Computed values

- Mn2PtGa in Pmmm: r²SCAN net moment 0.0 μB per atom
- monoclinic manganese diiodide in C2/m, +3.6% [010] uniaxial strain, lateral dimensions fixed: rev-vdW-DF2 net moment 0.0 μB per atom
- rhombohedral AgCrSeTe in R3m, (0001) plane strained biaxially by +3%, remaining dimensions unchanged: r²SCAN net moment 0.7 μB per atom
- orthorhombic AgMnO$_2$ in Cmcm, +2% isotropic strain within the (001) plane: GGA-PBEsol net moment 1.0 μB per atom
- Ba2CuTeO6 in I4/mmm, tetragonal: GGA-PBE net moment 0.1 μB per atom
- orthorhombic KMgMnF$_6$ in Imma: PBE+U net moment 0.0 μB per atom
- FeNiP4 in P4/mmm: GGA-PBE net moment 0.0 μB per atom
- cubic La$_2$MnTiO$_6$ in Fm$\bar{3}$m: DFT-LDA net moment 0.1 μB per atom
- tetragonal CaCrF$_4$ in I4/mcm, FM state: HSE net moment 0.7 μB per atom
- tetragonal MnZn$_3$ in P4/mmm, +0.8% isotropic strain within the (001) plane: GGA-PBEsol net moment 0.0 μB per atom
- trigonal ordered MnS$_{0.5}$Se$_{0.5}$ in P3m1: TPSS (remark: not the ground state) net moment 2.5 μB per atom
- tetragonal Mn$_3$Cu$_3$ZnAl$_5$ in P4mm, +0.8% [100] uniaxial strain: GGA-PBEsol net moment 0.5 μB per atom
- Co6Pd in P-3m1: GGA-PBEsol net moment 1.4 μB per atom
- trigonal Au$_2$CoAl in P3m1, 2.5 GPa: BLYP net moment 0.2 μB per atom
- ZrMn$_2$ Laves phase, +1.5% [11$\bar{2}$0] uniaxial strain, lateral dimensions fixed: GGA-PBEsol net moment 0.3 μB per atom
- orthorhombic CoFe in Pmm2: GGA-PBEsol net moment 2.1 μB per atom [lab value: Fe0.5Co0.5 (Pm-3m): saturation moment per atom 2.42 μB (magnetization)]
- Fe4N in Pm-3m: DFT-LDA net moment 1.3 μB per atom [lab value: saturation moment per atom 1.76 μB (γ', low temperature)]
- hexagonal HfCr in P$\bar{6}$m2: DFT-LDA net moment 1.0 μB per atom
- orthorhombic KFeVO$_4$ in Cmcm: PBE+U net moment 0.0 μB per atom
- CoRh in P-6m2: PW91 net moment 1.2 μB per atom
- cubic strontium cobaltite, -2.4% isotropic strain within the (001) plane: SCAN net moment 0.5 μB per atom [lab value: unstrained SrCoO3 (cubic perovskite, Pm-3m): saturation moment per atom 0.5 μB]
- RuFe in Cmmm, at 4 GPa: GGA-PBE net moment 1.6 μB per atom
- cubic V$_4$GaS$_8$: DFT-LDA net moment 0.0 μB per atom [lab value: saturation moment per atom 0.062 μB]
- trigonal Be$_4$CrAl in P$\bar{3}$m1: GGA-PBE net moment 0.0 μB per atom
- Sr3CdIrO6 in R-3c, +1.6% biaxial strain in the (0001) plane, other dimensions held: DFT-LDA net moment 0.1 μB per atom
- cubic IrCoCuAl in F$\bar{4}$3m: WC net moment 0.3 μB per atom
- Mn2OTe in R-3m: GGA-PBE net moment 0.0 μB per atom
- cubic iron diantimonide in Pa$\bar{3}$: GGA-PBEsol net moment 0.5 μB per atom
- FeMoSi2 in P21, -1% biaxial strain in the (001) plane: GGA-PBEsol net moment 0.0 μB per atom
- monoclinic PtNiAu$_2$ in P2/m, in the unit cell of PtPdAu$_2$: GGA-PBEsol net moment 0.1 μB per atom
- trigonal CsVMo$_2$O$_8$ in P$\bar{3}$m1, 2 GPa: PBE+U net moment 0.2 μB per atom
- orthorhombic TaVSi in Pnma: GGA-PBE net moment 0.0 μB per atom